Zr3Si3N8 (R3) by PET-OMat-S (machine-learned potential) => bulk modulus B_0 147 GPa
ordered CsSn0.5Ge0.5Br3 (P4/m), +1.6% biaxial strain in the (100) plane by GGA-PBE => harmonic average of the effective mass of holes over crystal directions 0.049 mₑ
Gd2CuO4 (I4/mmm), -1.5% uniaxial strain along [110] by GGA-PBEsol => average strain perpendicular to the loading direction 0.349 %
ordered In0.5Al0.5 (R-3m) by r²SCAN => volume 21 Å3/atom
ordered CdS0.75Se0.25 (P3m1), at 2 GPa by Stillinger-Weber (force field) => volume 25 Å3/atom
ordered Ga0.75Al0.25P (R3m) by GGA-PBE => harmonic average of the effective mass of holes over crystal directions 0.223 mₑ
Ti2Fe4SnC (P4/mmm), at 12 GPa by LDA (VWN) (remark: doubtful) => density of states N(E) averaged over approximately E_F ± 0.2 eV 0.292 states/eV per atom
PtNi3 (Pmmm), +2.4% uniaxial strain along [010] by GGA-PBEsol => total magnetic moment per atom 0.6 μB/atom [expt.: unstrained Ni0.75Pt0.25 (alloy): saturation moment per atom 0.44 μB]
zinc-blende ZnS (F-43m), +0.5% uniaxial strain along [110] by GGA-PBE => min. optical phonon freq. at Γ (imag. as negative) 259.1 1/cm, one-third of the trace of the high-frequency dielectric tensor 5.925, polarization-averaged long-wavelength refractive index 2.434 [expt.: unstrained ZnS (sphalerite, F-43m): refractive index 2.37 (at 589 nm); unstrained ZnS (zincblende, F-43m): electronic permittivity 5.07]
TaMoN (P4/nmm), -1.5% biaxial strain in the (110) plane by r²SCAN => ε_zz (z normal to the (110) plane) 0.842 %
In4GaAlP6 (Cm), -1.5% uniaxial strain along [100] by GGA-PBEsol => harmonic average of the effective mass of holes over crystal directions 0.181 mₑ, E_strained − E_unstrained 1.203 meV atom⁻¹, σ (uniaxial, tension positive) -1.017 GPa
Be2GaN2Cl (P-6m2), on the lattice of Be2LuN2Cl by MS2 => m_e* 0.26 mₑ
PbCd2SeTe2 (Imm2) by HSE => computed band-gap energy 1.4 eV
ScInAl2O6 (R3), +1% biaxial strain in the (10-10) plane by GGA-PBEsol => c lattice constant 13.39 Å, density ρ 5.082 g/cm3, average nearest-neighbor distance 1.929 Å, shortest O–neighbor distance in the first coordination shell 1.882 Å, maximum distance from O to its first-shell neighbors 2.294 Å, ε_zz (z normal to the (10-10) plane) -0.693 %
1T-PtS2 by GFN1-xTB (tight binding) (remark: doubtful: it relaxed to a cell whose proportions differ from the given one's by over 8%) => volume 16 Å3/atom [expt.: volume 18.26 Å³/atom (diffraction)]
Pt3TeSe5 (P3m1), +2.4% biaxial strain in the (0001) plane by r2SCAN+D3(BJ) => volume 21 Å3/atom
Hf2ZrSnO8 (Pmm2) by GGA-PBE (remark: doubtful: it includes the strain energy of another functional's geometry) => E_form -2.9 eV per atom
wurtzite BP, +1% biaxial strain in the (0001) plane by PBE0 => computed band-gap energy 2.6 eV [expt.: unstrained BP (F-43m): band gap 2.0 eV (300 K)]
Ga2AlP3 (Imm2) by GGA-PBEsol => density ρ 3.547 g/cm3, average nearest-neighbor distance 2.357 Å, lattice parameter a 3.856 Å, b-axis length 11.56 Å, c lattice constant 5.446 Å, ⟨d⟩ from the P site to its 4 NNs 2.360 Å
hexagonal La2O3 (P-3m1), +1.6% biaxial strain in the (0001) plane by PET-OMAD-S (machine-learned potential) (remark: doubtful: it relaxed to a cell whose proportions differ from the given one's by over 8%) => volume 16 Å3/atom [expt.: unstrained La2O3 (Ia-3): volume 18.62 Å³/atom (diffraction)]
Ba2TiPbO6 (P4/mmm) by r²SCAN => E_form -2.6 eV per atom
CoPd2NiGe4 (Pm), +1.5% uniaxial strain along [001] by LDA => maximum distance from Ni to its first-shell neighbors 2.886 Å, average strain perpendicular to the loading direction -0.531 %
ordered SnS1.25Se0.75 (Pm), Pm order with 33% unlike pairs by r2SCAN+D3(BJ) => E_form -0.5 eV per atom
Mo6C5 (C2/m) by SCAN => density of states N(E) averaged over approximately E_F ± 0.4 eV 0.413 states/eV per atom